{"formula": "cubic vanadium(III) nitride", "experiment": "a = 4.139 Å (powder)", "xc": "DFT-PBEsol", "cell length a [Å]": 4.073}
{"formula": "CsCl-type rhodium aluminide", "experiment": "a = 2.98 Å (CsCl type)", "xc": "PBE0", "cell length a [Å]": 2.969}
{"formula": "hexagonal perovskite Ba5Ta4O15", "experiment": "a = 5.79, c = 11.75 Å (Ba5Ta4O15 type)", "xc": "PBE+D3", "cell length a [Å]": 5.802, "c [Å]": 11.843}
{"formula": "hexagonal Sc5Sn3", "sg": "P63/mcm", "experiment": "a = 8.35, c = 6.055 Å (diffraction)", "xc": "r2SCAN+D3", "cell length a [Å]": 8.379, "c [Å]": 6.047}
{"formula": "alpha-tungsten(VI) chloride", "experiment": "a = 6.088, c = 16.68 Å (α)", "xc": "HSE06+D3", "cell length a [Å]": 6.067, "c [Å]": 16.656}
{"formula": "CrB-type scandium monosilicide", "experiment": "a = 3.988, b = 9.882, c = 3.659 Å (powder, experimental cell quoted from ICSD 42946, on the paper's own axes)", "xc": "DFT-PBE", "cell length a [Å]": 3.994, "b lattice parameter [Å]": 9.909, "c [Å]": 3.668}
{"formula": "3R-silver gallate", "experiment": "a = 2.989, c = 18.523 Å (3-layer polytype, powder XRD)", "xc": "rev-vdW-DF2", "cell length a [Å]": 3.012, "c [Å]": 18.690}
{"formula": "cubic europium hexaboride", "sg": "Pm-3m", "experiment": "a = 4.182 Å (CaB6 type)", "xc": "optB86b-vdW", "cell length a [Å]": 4.145}
{"formula": "Sc5Ga3", "sg": "P63/mcm", "experiment": "a = 8.067, c = 6.036 Å (Si3Mn5 type)", "xc": "r2SCAN+D4", "cell length a [Å]": 8.054, "c [Å]": 5.914}
{"formula": "skutterudite rhodium triarsenide", "experiment": "a = 8.443 Å", "xc": "optB86b-vdW", "cell length a [Å]": 8.518}
{"formula": "pyrochlore Sn2Ta2O7", "experiment": "a = 10.57 Å (sukulaite)", "xc": "DFT (LDA)", "cell length a [Å]": 10.512}
{"formula": "cubic zinc potassium cyanide", "sg": "Fd-3m", "experiment": "a = 12.565 Å (spinel)", "xc": "BLYP", "cell length a [Å]": 12.832}